| Formula | Space group | System | Method | Longitudinal speed of sound in a polycrystal [km/s] | Transverse speed of sound in a polycrystal [km/s] | Elastic Debye temperature [K] | experiment |
|---|---|---|---|---|---|---|---|
| rock-salt tin monophosphide | Fm-3m | - | PET-OMat-S (machine-learned potential) | 4.611 | 2.689 | 317.3 | - |
| SnRhMgLi | F-43m | - | PET-OMAD-S (machine-learned potential) | 4.741 | 2.538 | 335.4 | - |
| periclase (magnesium oxide) | - | +2.25% shear, axes [001] and [110] | DFT-PBEsol | 9.521 | 5.909 | 920.0 | unstrained MgO (Fm-3m): transverse speed of sound = 6.03 km/s; unstrained MgO (periclase, Fm-3m): Debye temperature = 936 K (298 K, from elastic constants, from room-temperature elastic moduli); unstrained MgO (rock salt, Fm-3m): longitudinal speed of sound = 9.707 km/s (300 K, Hill average from single-crystal constants, ultrasonic pulse) |
| antifluorite sodium oxide | - | - | PET-OMAD-S (machine-learned potential) | 6.060 | 3.512 | 479.4 | - |
| B2 PdBe | Pm-3m | - | PET-OMat-S (machine-learned potential) | 5.451 | 2.682 | 399.7 | - |
| beta-mercury sulfide | - | - | PET-OMAD-S (machine-learned potential) | 3.174 | 1.346 | 154.3 | HgS (cinnabar, P3121): longitudinal speed of sound = 2.4 km/s, transverse speed of sound = 1.27 km/s; HgS (phase not stated): Debye temperature = 152 K (calorimetric, extrapolated to 0 K) |
| cubic boron arsenide | F-43m | (110) in-plane biaxial strain of -1.2% | DFT-PBEsol | 7.859 | 4.976 | 686.4 | unstrained BAs (zincblende, F-43m): Debye temperature = 800 K |
| WNb3 | Fm-3m | - | DFT-PBEsol | 4.959 | 2.047 | 268.7 | - |
| rock-salt lead telluride | Fm-3m | - | DFT-PBEsol | 3.124 | 1.806 | 185.3 | longitudinal speed of sound = 2900 m/s (NaCl type), transverse speed of sound = 1559 m/s, Debye temperature = 130 K (calorimetric, average over 20-260 K) |
| NaCl-type sodium iodide | - | - | PET-OMAD-S (machine-learned potential) | 2.672 | 1.517 | 156.7 | longitudinal speed of sound = 2.72 km/s (298 K), transverse speed of sound = 1.518 km/s (NaCl structure, polycrystal, derived from elastic constants and density, VRH average), Debye temperature = 163.2 K (calorimetric, limit at 0 K) |
| B1 indium nitride | - | - | PET-OMat-S (machine-learned potential) | 5.758 | 3.327 | 466.5 | InN (P63mc): Debye temperature = 660 K (298 K) |
| tetragonal PbTiO3 | P4mm | -1% biaxial strain in the (001) plane | DFT-PBEsol | 3.928 | 2.229 | 314.8 | unstrained PbTiO3 (P4mm): Debye temperature = 337 K (polycrystal, calorimetric, specific heat) |
| hcp potassium | - | - | DFT-PBEsol | 2.451 | 1.210 | 97.68 | K (Im-3m): transverse speed of sound = 1230 m/s, or 1.23 km/s (at 12 MHz); K (bcc, Im-3m): longitudinal speed of sound = 2600 m/s, or 2.6 km/s (293 K); K (phase not stated): Debye temperature = 91 K (metallic K) |
| NbTi3C4 | Pm-3m | - | DFT-PBEsol | 9.773 | 5.917 | 897.5 | - |
| B2 MoW | Pm-3m | - | DFT-PBEsol | 5.761 | 3.103 | 413.3 | - |
| W3V | Fm-3m | - | DFT-PBEsol | 5.298 | 2.778 | 374.9 | - |